{"compound": "Ba2GeO4", "space_group": "I4/mmm", "method": "HISS", "calculated smallest direct gap [eV]": 5.736}
{"compound": "ilmenite-type CaO3Sn", "method": "r2SCAN+rVV10", "calculated smallest direct gap [eV]": 3.982}
{"compound": "In2O3", "space_group": "R3m", "experiment": "In2O3 (Ia-3): optical gap = 3.7 eV (roughly, the onset of strong absorption, above a weak onset, at an unstated temperature)", "method": "DD-RSH-CAM", "calculated smallest direct gap [eV]": 3.159}
{"compound": "ZnSc2SeS3", "space_group": "Cm", "method": "HSE06", "calculated smallest direct gap [eV]": 3.225}
{"compound": "FLaO3Se", "space_group": "P-1", "system": "ε = -4.5% along [001], all other strain components zero", "method": "HSE06", "calculated smallest direct gap [eV]": 5.796}
{"compound": "Ba2BiO6Sb", "space_group": "C2/m", "system": "uniaxial strain ε = +1% along [100]", "method": "HSE06", "calculated smallest direct gap [eV]": 3.932}
{"compound": "AuRb", "space_group": "Fm-3m", "system": "with the lattice vectors of CsAu", "method": "TASK", "calculated smallest direct gap [eV]": 4.504}
{"compound": "Cl2H5N", "space_group": "Imm2", "method": "PBEsol+D3(BJ)", "calculated smallest direct gap [eV]": 5.638}
{"compound": "MgCN2", "space_group": "P63/mmc", "system": "-3.6% uniaxial strain along [1-100], other dimensions held", "method": "r²SCAN", "calculated smallest direct gap [eV]": 4.391}
{"compound": "Ba2Mg2As2O", "space_group": "P63/mmc", "system": "on the lattice of Ba2Mg2Sb2O", "method": "HSE06", "calculated smallest direct gap [eV]": 1.544}
{"compound": "CsRbH2S2", "space_group": "Pm", "system": "+1.5% biaxial strain in the (100) plane", "method": "HISS", "calculated smallest direct gap [eV]": 4.658, "energy relative to the unstrained cell [meV/atom]": 0.805, "mean in-plane stress, positive in tension [GPa]": 0.291}
{"compound": "O4VY", "space_group": "P4/nbm", "experiment": "O4VY (I41/amd): optical gap = 4.0 eV (approximate absorption edge)", "method": "r2SCANh", "calculated smallest direct gap [eV]": 3.453}